Simulation summary

Calculations on Tl4Nb4O13 (Pmma) with r2SCAN+rVV10, harmonic yield a r2SCAN wavenumber of the lowest Γ-point optical phonon (negative when imaginary) of -91 1/cm, a largest vibrational wavenumber at the Brillouin-zone centre (r2SCAN, LO shift omitted) of 862 1/cm, a lowest cell-doubling phonon frequency (r2SCAN, negative if imaginary) of -81 1/cm, a frequency of the most unstable phonon mode from r2SCAN (negative, or 0 if all modes are stable) of -91 1/cm and a highest frequency in the r²SCAN phonon dispersion of 868 1/cm.
Calculations on Sc6SiSe5 (C2/m) with r2SCAN, harmonic yield a r2SCAN wavenumber of the lowest Γ-point optical phonon (negative when imaginary) of 104 1/cm, a largest vibrational wavenumber at the Brillouin-zone centre (r2SCAN, LO shift omitted) of 385 1/cm, a lowest cell-doubling phonon frequency (r2SCAN, negative if imaginary) of 74 1/cm, a frequency of the most unstable phonon mode from r2SCAN (negative, or 0 if all modes are stable) of 0 1/cm, a highest frequency in the r²SCAN phonon dispersion of 385 1/cm and a mode-averaged phonon frequency ω_avg from the r2SCAN meta-GGA of 182 1/cm.
Calculations on In17Al18BP36 (Pm) (element: B) with r2SCAN, harmonic yield a r2SCAN wavenumber of the lowest Γ-point optical phonon (negative when imaginary) of 59 1/cm, a largest vibrational wavenumber at the Brillouin-zone centre (r2SCAN, LO shift omitted) of 545 1/cm, a lowest cell-doubling phonon frequency (r2SCAN, negative if imaginary) of 60 1/cm, a highest frequency in the r²SCAN phonon dispersion of 546 1/cm, a mode-averaged phonon frequency ω_avg from the r2SCAN meta-GGA of 262 1/cm and a band-edge frequency ratio f_upper/f_lower of the first phononic bandgap calculated with r2SCAN (1 if no gap exists) of 1.03.
As measured, InTaO4 (P2/c) has a highest zone-centre phonon of 829 cm⁻¹ (powder, Raman scattering). With r2SCAN, harmonic, we obtain for wolframite InTaO4 a r2SCAN wavenumber of the lowest Γ-point optical phonon (negative when imaginary) of 108 1/cm, a largest vibrational wavenumber at the Brillouin-zone centre (r2SCAN, LO shift omitted) of 820 1/cm, a lowest cell-doubling phonon frequency (r2SCAN, negative if imaginary) of 64 1/cm, a frequency of the most unstable phonon mode from r2SCAN (negative, or 0 if all modes are stable) of 0 1/cm, a highest frequency in the r²SCAN phonon dispersion of 823 1/cm and a mode-averaged phonon frequency ω_avg from the r2SCAN meta-GGA of 366 1/cm.
With r2SCAN, harmonic, we obtain for Cu8Ga7SbO16 (C2/m) a r2SCAN wavenumber of the lowest Γ-point optical phonon (negative when imaginary) of -86 1/cm, a largest vibrational wavenumber at the Brillouin-zone centre (r2SCAN, LO shift omitted) of 712 1/cm, a lowest cell-doubling phonon frequency (r2SCAN, negative if imaginary) of -83 1/cm, a frequency of the most unstable phonon mode from r2SCAN (negative, or 0 if all modes are stable) of -86 1/cm and a highest frequency in the r²SCAN phonon dispersion of 749 1/cm.
With r2SCAN, harmonic, we obtain for Sn2GeSi (I-42d) a r2SCAN wavenumber of the lowest Γ-point optical phonon (negative when imaginary) of 63 1/cm, a largest vibrational wavenumber at the Brillouin-zone centre (r2SCAN, LO shift omitted) of 343 1/cm, a lowest cell-doubling phonon frequency (r2SCAN, negative if imaginary) of 50 1/cm, a frequency of the most unstable phonon mode from r2SCAN (negative, or 0 if all modes are stable) of 0 1/cm, a highest frequency in the r²SCAN phonon dispersion of 345 1/cm and a mode-averaged phonon frequency ω_avg from the r2SCAN meta-GGA of 184 1/cm.
With r2SCAN, harmonic, we obtain for SrTeO4 (Pbcn) a r2SCAN wavenumber of the lowest Γ-point optical phonon (negative when imaginary) of 45 1/cm, a largest vibrational wavenumber at the Brillouin-zone centre (r2SCAN, LO shift omitted) of 789 1/cm, a lowest cell-doubling phonon frequency (r2SCAN, negative if imaginary) of 23 1/cm, a frequency of the most unstable phonon mode from r2SCAN (negative, or 0 if all modes are stable) of 0 1/cm, a highest frequency in the r²SCAN phonon dispersion of 792 1/cm and a mode-averaged phonon frequency ω_avg from the r2SCAN meta-GGA of 362 1/cm.
With r2SCAN, harmonic, we obtain for Sr3Sc4O9 (R3) a r2SCAN wavenumber of the lowest Γ-point optical phonon (negative when imaginary) of 41 1/cm, a largest vibrational wavenumber at the Brillouin-zone centre (r2SCAN, LO shift omitted) of 732 1/cm, a lowest cell-doubling phonon frequency (r2SCAN, negative if imaginary) of -16 1/cm, a frequency of the most unstable phonon mode from r2SCAN (negative, or 0 if all modes are stable) of -16 1/cm and a highest frequency in the r²SCAN phonon dispersion of 732 1/cm.